* PbC4O4 (C2/m): r²SCAN electronic part of the relative permittivity at the r²SCAN level 3.91
* strontium copper cobalt oxide Sr2CuCoO5 (I4mm): r²SCAN density 5.50 g cm⁻³, decomposition energy (negative if stable) 148 meV per atom, cohesive energy Ec 4.78 eV/atom, density of states at the Fermi level 0.15 per eV per atom
* SbAsI3Br3 (R3): r2SCAN+rVV10 theoretical smallest direct gap 2.36 eV
* strontium palladium arsenide SrPdAs2 (Pmmm): r2SCAN+rVV10 main component Vzz of the arsenic EFG tensor 19.19 10²¹ V/m², field-gradient asymmetry (Vxx − Vyy)/Vzz at the As nucleus 0.12, zero-field NQR frequency ν_NQR of ⁷⁵As 72.3 MHz, ⁷⁵As quadrupole coupling constant 144.3 MHz
* ScAs2P3 (P2_1/m): r²SCAN magnetization M 0.00 μB/atom
* K2Pb2O3 (R32): HSE theoretical band gap Eg 2.55 eV
* Sb2O3 (Pnma): r2SCAN+rVV10 theoretical smallest direct gap 3.37 eV; vs expt.: Sb2O3 (Pccn): band gap 3.32 eV (powder, UV-Vis diffuse reflectance)
* potassium tantalum molybdenum oxide KTaMo2O9 (Cm): r²SCAN magnetization M 0.00 μB/atom
* strontium nickel phosphide SrNiP (P-6m2): linear response in PBEsol electron-phonon mass enhancement parameter λ 0.30
* sodium lithium bromide NaLi2Br3 (Cmc2_1): HSE theoretical smallest direct gap 5.66 eV
* FeKSeS (C2): r²SCAN density 3.21 g cm⁻³, decomposition energy (negative if stable) 3 meV per atom, cohesive energy Ec 3.73 eV/atom
* LiIO2F2 (Cmcm), start: r²SCAN: G₀W₀@r2SCAN minimum direct G0W0 band gap (r2SCAN starting point) 7.30 eV, smallest vertical gap minus band gap by single-shot GW on r2SCAN orbitals 0.30 eV
* cubic WSnO4: r²SCAN heat of formation -2.00 eV/atom; vs expt.: WSnO4 (phase not stated): formation enthalpy -1163 kJ/mol (298 K)
* Al3CuP2S2 (Pmn2_1): r²SCAN heat of formation -0.81 eV/atom
* NiSi3P4 (I-42m): r2SCAN, of the electrons alone, at long wavelengths refractive index 4.002, birefringence δ 0.123
* BeF2 (I-43m): r2SCAN+rVV10 heat of formation -3.49 eV/atom; vs expt.: BeF2 (phase not stated): formation enthalpy -1027 kJ/mol, or -3.548 eV/atom (298 K)
* nickel palladium antimonide NiPdSb2 (P-3m1): r2SCAN+rVV10 magnetization M 0.00 μB/atom
* NaLiSO4 (P1): r²SCAN static dielectric constant κ 6.9
* Zn2(NH2)F3 (Cm): GGA-PBEsol maximum longitudinal piezoelectric stress coefficient 0.53 C/m², maximum longitudinal piezoelectric coefficient d33 14.3 pC/N, maximum longitudinal piezoelectric voltage coefficient 300.2 mV m/N, maximum shear-mode piezoelectric charge coefficient 15.4 pC/N, hydrostatic piezoelectric charge coefficient 16.3 pC/N, highest piezoelectric coupling k² for thickness-longitudinal vibration 14.5 %
* intermetallic CaMgCd (P-6m2): r²SCAN magnetization M 0.00 μB/atom
* LiTaMoO6 (Pbcn): r2SCAN with independent particles and G0W0's gap electronic contribution to the relative permittivity at the independent-particle level 4.98, Vd 22.1, polarization anisotropy of the absorption onset 0.24 eV, theoretical maximum solar cell efficiency for a film 500 nm thick 0.0 %, optical absorption coefficient α at 285 nm 3.78 per μm
* K3AgSe2 (R-3c): r2SCAN, of the electrons alone, at long wavelengths birefringence δ 0.270, refractive index 1.874
* PbB2O3F2 (P31m): G0W0 with spin-orbit coupling theoretical band gap Eg 7.62 eV
* ThTeSe (Pnma): r2SCAN+rVV10 V/N 28.0 Å³/atom